PBEsol predicts that intermetallic CoFe (Amm2) (-2.4% biaxial strain in the (100) plane) (remark: doubtful) has a strain energy of 18.10 meV atom⁻¹. GFN1-xTB (tight binding) predicts that In2Al2P3As (R3m) (-3.6% biaxial strain in the (0001) plane) has an average volume per atom of 22.7 A^3/atom. PBE gives TaSbS5 (I4mm) an E_form of -0.04 eV atom⁻¹. LDA+U predicts that cesium nickel fluoride (Cs2NiF6) (Fm-3m) has a calculated bandgap energy of 2.26 eV. PET-OMAD-S+D3(BJ) (machine-learned potential) gives tin zirconium sulfide (SnZrS4) (P-3m1) an average volume per atom of 20.8 A^3/atom. r2SCAN predicts that LaYAl2O6 (P4/mmm) (remark: doubtful: it includes the strain energy of another functional's geometry) has an E_form of -3.54 eV atom⁻¹. HSE06@PBE gives HgAs2O6 (P-31m) (+2.25% biaxial strain in the (0001) plane) a calculated minimum vertical band gap of 2.921 eV. PBE predicts that Ge3C (P63mc) has a DOS near E_F (about ±0.2 eV) of 0.182 states/eV per atom, a polycrystalline shear modulus in the Voigt-Reuss-Hill approximation of 50.61 GPa, an E_VRH of 126.5 GPa, a C11 of 141.0 GPa, a C12 of 57.97 GPa and a C13 of 39.07 GPa. PBE0 predicts that cesium potassium oxide (CsKO) (F-43m) (+1.6% biaxial strain in the (111) plane, other dimensions held) has a calculated minimum vertical band gap of 4.504 eV. PBEsol gives Si4CGe3 (Amm2) (-1.5% uniaxial strain along [100]) an a of 3.654 angstrom, a length of lattice vector b of 7.483 angstrom, a cell length c of 10.60 angstrom, a volumetric mass density of 3.922 g cm⁻³, a mean nearest-neighbor separation of 2.161 angstrom and a minimum distance from Ge to its nearest neighbors of 2.297 angstrom. PBE predicts that scandium nitride (ScN) (P63/mmc) (+1.5% biaxial strain in the (0001) plane) has an average volume per atom of 13.9 A^3/atom. Experiment gives unstrained ScN (Fm-3m) a volume of 11.39 Å³/atom (diffraction). TPSS predicts that Au3Cu3Sn2 (Pm) has a density of states at the Fermi level of 0.286 states/eV per atom.